The (10-12) facet of trigonal Ti3TaIn2N2 in P3m1 was studied in DFT-r2SCAN, where its surface energy σ equals 1.66 J m⁻².
rhombohedral Rb2Ca(TeO3)2 in R-3m was studied in DFT-r2SCAN, where its V/N equals 19.4 Å^3/atom.
trigonal RaCd2P2 in P-3m1 was studied in AFQMC on cohesion (against r²SCAN+rVV10), where its auxiliary-field quantum Monte Carlo correction to the cohesive energy equals -0.15 eV per atom.
Within DFT-r2SCAN, KTlSiSe3 in C2/m is found to have a modulus of rigidity (G) of 5 GPa and a Young's modulus of elasticity of 15 GPa.
monoclinic Ca2PdGa3 in Cm was studied in DFT-r2SCAN, where its V/N equals 20.6 Å^3/atom.
Ba2AgScO4 in P4/mmm was studied in DFT-r2SCAN, where its V/N equals 17.9 Å^3/atom.
Ta9O21(PO4) in I-4 was studied in DFT-HSE06, where its calculated min. direct gap equals 4.45 eV and its bandgap calculated with spin–orbit coupling (SOC) equals 4.33 eV.
Within DFT-r2SCAN, monoclinic LiAs in P21/c is found to have a modulus of rigidity (G) of 20 GPa and a Young's modulus of elasticity of 49 GPa.
Within r²SCAN+rVV10, Zr5As2Te4 in R-3m is found to have a magnetic moment per atom of 0.00 Bohr magnetons per atom.
orthorhombic Ti3ZnN in Cmcm (compare: mixture) was studied in RPBE, where its volume V from the Hammer–Hansen–Nørskov functional (RPBE) equals 14.07 Å^3/atom and its formation energy computed using the RPBE functional equals -0.818 eV per atom.
Within DFT-HSE06, B20 RuGe is found to have a magnetic moment per atom of 0.00 Bohr magnetons per atom.
spinel ZnIn2O4 was studied in DFT-r2SCAN, where its density equals 6.71 g cm⁻³, its energy relative to competing phases equals 33 meV atom⁻¹ and its cohesive energy equals 4.28 eV per atom.
Within the RPA on formation and cohesion (on r²SCAN's orbitals), tetragonal LaC2 in I4/mmm is found to have an ACFDT-RPA formation energy of -0.28 eV per atom. Experimentally, it has a formation enthalpy of -17 kcal/mol (298 K).
tetragonal Cr3P in I-4 was studied in DFT-r2SCAN, where its enthalpy of formation equals -0.26 eV per atom. Measurements on it find a formation enthalpy of -184 kJ/mol (give or take 0.017, at 298 K, from vapour pressures by Knudsen effusion).
Within DFT-HSE06, trigonal BaCa2Sb2 in P-3m1 is found to have a calculated min. direct gap of 2.15 eV and a bandgap calculated with spin–orbit coupling (SOC) of 1.62 eV.
Within DFT-r2SCAN, Sc4Ni3Si in Amm2 is found to have a calculated energy band gap of 0.00 eV.